DFT results

1. zirconium oxide in P4_2/nmc: DFT (LDA) length of lattice vector a 3.557 Å, lattice parameter c 5.112 Å; vs lab value: a = 3.596, c = 5.177 Å (diffraction)
2. K1 S4 Si1 Yb1 in P2_1: AM05 length of lattice vector a 6.394 Å, b lattice parameter 6.502 Å, lattice parameter c 8.688 Å, β 107.39 deg; vs lab value: a = 6.316, b = 6.557, c = 8.571 Å (single crystal, 298 K, single-crystal X-ray diffraction, on the paper's own axes)
3. mullite-type BiMn2O5: optB86b-vdW length of lattice vector a 7.476 Å, b lattice parameter 8.591 Å, lattice parameter c 5.728 Å; vs lab value: a = 7.53, b = 8.528, c = 5.754 Å (orthorhombic Pbam, phase P1 (magnetic ground state), 10 K, synchrotron powder XRD, on the paper's own axes)
4. mcconnellite (copper(I) chromite): DFT (LDA) length of lattice vector a 2.808 Å, lattice parameter c 17.308 Å; vs lab value: a = 2.975, c = 17.102 Å (mcconnellite)
5. Rb2Cu2TiS4 in P42/mcm: DFT-r2SCAN length of lattice vector a 5.593 Å, lattice parameter c 13.296 Å; vs lab value: a = 5.605, c = 13.154 Å (153 K, diffraction)
6. TbScO3 in Pnma: optB86b-vdW length of lattice vector a 5.733 Å, b lattice parameter 7.900 Å, lattice parameter c 5.432 Å; vs lab value: a = 5.729, b = 7.917, c = 5.465 Å (diffraction, on the paper's own axes)
7. trinickel boride in Pnma: AM05 length of lattice vector a 5.132 Å, b lattice parameter 6.542 Å, lattice parameter c 4.325 Å; vs lab value: a = 5.227, b = 6.613, c = 4.39 Å (powder XRD, on the paper's own axes)
8. Br1 Cu1 Se3 in Pmna: r²SCAN+D3 length of lattice vector a 14.332 Å, b lattice parameter 4.587 Å, lattice parameter c 7.597 Å; vs lab value: a = 14.363, b = 4.488, c = 7.696 Å (diffraction, on the paper's own axes)
9. uranium diarsenide in P4/nmm: optB86b-vdW length of lattice vector a 3.946 Å, lattice parameter c 8.021 Å; vs lab value: a = 3.96, c = 8.12 Å (X-ray diffraction)
10. α-Bi2O2(SeO3) in Aem2: DFT-PBEsol length of lattice vector a 11.327 Å, b lattice parameter 16.356 Å, lattice parameter c 5.491 Å; vs lab value: a = 11.425, b = 16.244, c = 5.487 Å (293 K, diffraction, on the paper's own axes)
11. barium manganese arsenide in I4/mmm: r²SCANh length of lattice vector a 4.199 Å, lattice parameter c 13.562 Å; vs lab value: a = 4.169, c = 13.473 Å (tetragonal ThCr2Si2-type, single crystal, 293 K, single-crystal x-ray diffraction)
12. Cd2 Eu1 P2 in P-3m1: PBE+D3 length of lattice vector a 4.296 Å, lattice parameter c 6.947 Å; vs lab value: a = 4.324, c = 7.179 Å (powder X-ray diffraction)
13. caesium carbonate in P2_1/c: DFT-PBEsol length of lattice vector a 6.113 Å, b lattice parameter 10.316 Å, lattice parameter c 7.999 Å, β 96.12 deg
14. osmium sesquisilicide in Pbcn: r²SCAN+D3 length of lattice vector a 11.139 Å, b lattice parameter 8.934 Å, lattice parameter c 5.569 Å; vs lab value: a = 11.094, b = 8.927, c = 5.551 Å (diffraction, on the paper's own axes)
15. I4 S1 Tl6 in P4/mnc: DFT-HSE06 length of lattice vector a 9.472 Å, lattice parameter c 9.932 Å; vs lab value: a = 9.176, c = 9.588 Å (293 K, diffraction)
16. BaV2O6·H2O in P2_12_12_1: optB86b-vdW length of lattice vector a 7.362 Å, b lattice parameter 8.990 Å, lattice parameter c 9.751 Å
17. PrB6 in Pm-3m: MS2 length of lattice vector a 4.121 Å; vs lab value: a = 4.133 Å
18. SrCrO4 in P21/c: vdW-DF3-opt2 length of lattice vector a 6.715 Å, b lattice parameter 7.375 Å, lattice parameter c 8.575 Å, β 126.71 deg; vs lab value: a = 7.065, b = 7.376, c = 6.741 Å (monazite-type, P21/n setting, powder XRD, on the paper's own axes)
19. AlB2-type yttrium diboride: DFT-r2SCAN length of lattice vector a 3.299 Å, lattice parameter c 3.866 Å; vs lab value: a = 3.304, c = 3.846 Å (AlB2 type)
20. tetragonal bismuthyl bromide: HSE06+D3 length of lattice vector a 3.887 Å, lattice parameter c 7.928 Å; vs lab value: a = 3.92, c = 8.09 Å (PbFCl type)
21. melilite-type Sr2CdGe2OS6: vdW-DF3-opt2 length of lattice vector a 9.622 Å, lattice parameter c 6.188 Å; vs lab value: a = 9.592 Å (tetragonal)
22. calcium silicon nitride in Pbca: HSE06+D3 length of lattice vector a 5.047 Å, b lattice parameter 10.052 Å, lattice parameter c 14.700 Å; vs lab value: a = 5.123, b = 10.207, c = 14.823 Å (150 K, diffraction, on the paper's own axes)
23. ZnMn2O4 in I41/amd: HSEsol length of lattice vector a 5.655 Å, lattice parameter c 9.179 Å; vs lab value: a = 5.72, c = 9.225 Å (tetragonal distorted spinel)
24. scheelite-type lead(II) tungstate in I4_1/a: DFT-r2SCAN length of lattice vector a 5.485 Å, lattice parameter c 12.037 Å; vs lab value: a = 5.463, c = 12.055 Å (stolzite)